Computed values

Compound; Space group; experimental value; Functional; Remark; Cell volume per atom [A^3/atom]
spinel HgCr2Se4; -; -; vdW-DF2; -; 25.3
Ru2VSi; Fm-3m; -; B3LYP; -; 13.2
Zn2SiO4; R-3; volume 12.42 Å³/atom (diffraction); GGA-PBE; -; 12.9
VCl3; R-3; volume 22.62 Å³/atom (diffraction); PET-OMATPES (a learned potential that was trained on r2SCAN), at its own relaxed structure and not DFT's; in space group P-1; 24.7
GdAlO3 perovskite; -; volume 10.38 Å³/atom (295 K, diffraction); r2SCAN, at 300 K with vibrations; -; 10.5
KBiSe2; R-3m; volume 30.22 Å³/atom (298 K, diffraction); r2SCAN0; -; 30.2
AuCu3-type LuPd3; -; volume 16.43 Å³/atom (diffraction); PET-MAD (a learned potential that was trained on r2SCAN), at its own relaxed structure and not DFT's; -; 16.6
KInS2; C2/c; volume 27.91 Å³/atom (diffraction); B3LYP; -; 30.0
type-II clathrate Na3Si17; -; -; AM05; -; 19.8
Sr4V2O4(Se2O5)(SeO3)4; Fdd2; volume 14.90 Å³/atom (296 K, diffraction); GGA-PBEsol; -; 14.8
zircon (ZrSiO4); -; volume 10.94 Å³/atom (diffraction); BEEF-vdW; -; 11.2
PrScO3; Pnma; volume 13.01 Å³/atom (298 K, diffraction); HSE06+D3; -; 12.8